DFT results

Q: What does GGA-PBE give for LaTaO4 (space group P-4m2)?
A: The density is 8.306 g/cm³, the mean distance to the nearest neighbour is 2.167 Å, the lattice constant a is 3.642 Å, the lattice constant c is 5.785 Å and the mean distance from the La site to its 4 nearest neighbours is 2.296 Å.

Q: What does PBE+D3(BJ) give for rhombohedral Sb2Se3?
A: The density is 6.072 g/cm³, the mean distance to the nearest neighbour is 2.836 Å, the lattice constant a is 4.024 Å, the lattice constant c is 28.11 Å and the mean distance from the Sb site to its 6 nearest neighbours is 2.889 Å.
In the lab, Sb2Se3 (R-3m) shows a = 4.02 Å (film, 15 nm, RHEED). In the lab, Sb2Se3 (orthorhombic, Pnma) shows a density of 5.81 g/cm³.

Task: estimate the GGA-PBE result for AlInO3 (space group #167).
Answer: density 6.137 g/cm³, mean distance to the nearest neighbour 1.963 Å, lattice constant a 5.228 Å, lattice constant c 13.02 Å and mean distance from the Al site to its 6 nearest neighbours 1.932 Å

Q: What does GGA-PBEsol give for ScAlGa2O6 (space group #146)?
A: The density is 5.157 g/cm³, the mean distance to the nearest neighbour is 1.926 Å, the lattice constant a is 5.022 Å, the lattice constant c is 13.59 Å and the mean distance from the Sc site to its 6 nearest neighbours is 2.100 Å.